DFT results

[vdW-DF] C7H8N4Te (space group P21), -3% biaxial strain in the (010) plane: calculated Eg = 1.55 eV
[DFT (LDA)] orthorhombic niobium digermanide (space group Pnma, No. 62): calculated Eg = 0.00 eV [measured: NbGe2 (P6222): band gap = 0 eV (a metal, no gap)]